Computed values

6H-ZnS by PBE -> cell length a 3.845 Å, lattice parameter c 18.86 Å, mass per unit volume 4.019 g/cm3, mean nearest-neighbour distance 2.355 Å, minimum atomic pair distance r_min 2.355 Å; vs observed: a = 3.82, c = 18.72 Å (6H), density 4.099 g/cm³ (6H)
Mo1 S1 Se3 W1 (P3m1) by PBE+D3(BJ) -> cell length a 3.247 Å, lattice parameter c 12.58 Å
S2 Se2 Ta1 W1 (P-6m2), P on the S site, 1 of 8 replaced by PBE+D3(BJ) -> cell length a 3.291 Å, lattice parameter c 12.28 Å, average bond length at the dopant site (3 nearest neighbors) 2.447 Å, change in average atomic volume -0.640 %
SrPt2 (Fd-3m) by r2SCAN -> cell length a 7.827 Å; vs observed: a = 7.777 Å (powder)